Simulation summary

Heusler Ru2HfSn (space group No. 225) by MACE-MPA-0 (machine-learned potential) → longitudinal speed of sound in a polycrystal 5.372 km/s, transverse speed of sound in a polycrystal 2.913 km/s, elastic Debye temperature 380.5 K
AlB2-type ZrB2 (space group P6/mmm), -1.2% biaxial strain in the (0001) plane by DFT-PBEsol → calculated band gap 0.0 eV
Cd2Sb2O7 (space group C2/m) by DFT-PBE → density 5.367 g/cm³, mean distance to the nearest neighbour 1.980 Å, lattice constant a 6.670 Å, lattice constant b 9.927 Å, lattice constant c 5.477 Å, β of the conventional cell 97.93 °
InPO3 (space group No. 155) by HSEsol → calculated band gap 1.8 eV
NaICl2 (space group No. 166) by LDA+SOC → hole mass (harmonic mean over directions) 1.381 m_e
SnNiPF (space group P4/mmm), at 8 GPa by LDA (VWN) → net moment 0.2 μB per atom
hexagonal close-packed elemental lithium by PET-OMat-S (machine-learned potential) → elastic Debye temperature 337.3 K [measured: Debye temperature = 355 K (hcp, calorimetric)]
TlSnF3 (space group No. 221) by SevenNet-l3i5 (machine-learned potential) → lowest optical phonon at the zone centre (negative if imaginary) -111.8 cm⁻¹
AgInSe2 (AISe) (space group No. 123) by DFT (LDA) (remark: doubtful) → mean Fermi velocity 8.233 10⁵ m/s
fcc platinum, at p = 16 GPa by PET-OMAD-S (machine-learned potential) → volume 14 Å³ per atom [measured: Pt (Fm-3m) at ambient pressure: volume = 15.08 Å³/atom (diffraction)]
SbGaNAs (space group Pmm2) by PBE+D3(BJ) (remark: without LO-TO splitting) → top optical phonon 433 cm⁻¹
Ta2Nb2CN3 (space group P3m1), +1.5% biaxial strain in the (0001) plane by DFT (LDA) → density of states within about 0.2 eV of the Fermi level 0.278 states/eV per atom
Hf2NbN3 (space group No. 65) by DFT (LDA) (remark: doubtful: it includes the strain energy of another functional's geometry) → energy relative to the I4/mmm order 14.74 meV/atom
AuInSeTe (space group P3m1), at 8 GPa by PW91 → calculated band gap 0.0 eV
BaSnO2 (space group No. 99) by DFT-PBEsol → mean electron mass 0.41 electron masses
HfZr2NbO8 (space group No. 115) by DFT-PBE → density 7.179 g/cm³, mean distance to the nearest neighbour 2.065 Å, lattice constant a 3.596 Å, lattice constant c 10.41 Å, mean distance from the Nb site to its 8 nearest neighbours 2.207 Å
Mo4Cr2CN5 (space group No. 156), ε_biax = -3.6% in the (0001) plane, all other strains zero by SevenNet-0 (machine-learned potential) → energy relative to the unstrained cell 51.80 meV/atom, mean in-plane stress, positive in tension -27.02 GPa
ZnCdSn4O6 (space group No. 8) by DFT-PBE (remark: doubtful) → hole mass (harmonic mean over directions) 1.935 m_e
Ge5S2Se2Te (space group No. 166) by DFT-PBE (remark: doubtful: the gap is so narrow that the bands may be crossed or inverted) → calculated smallest direct gap 0.035 eV
CoNi3Ge2Si2 (space group No. 6), ε_biax = +2.4% in the (001) plane, all other strains zero by SevenNet-0 (machine-learned potential) → energy relative to the unstrained cell 15.27 meV/atom, mean in-plane stress, positive in tension 7.445 GPa
bcc columbium by DFT-PBE → lattice constant a 3.308 Å, density 8.525 g/cm³, mean distance to the nearest neighbour 2.865 Å [measured: a = 3.3 Å (293 K, X-ray diffraction), density = 8.57 g/cm³ (at STP)]
BiGaSeTe2, isolated sheet, in the unit cell of BiSbSeTe2 by DFT-PBE → ionization potential 5.5 eV
C2GeSi5 (space group Cmm2) by DFT-PBE → energy of formation 0.3 eV per atom
Ba2FeTaO6 (barium iron tantalate) (space group No. 123) by PET-OMat-S (machine-learned potential) → volume 14 Å³ per atom